Computed values

Crystal & Space group & Functional & Mean atomic volume [Å³ per atom] & measured \\
\hline
LiNbO3 & R3m & PBEsol & 12 & LiNbO3 (R3c): volume 10.62 Å³/atom (diffraction) \\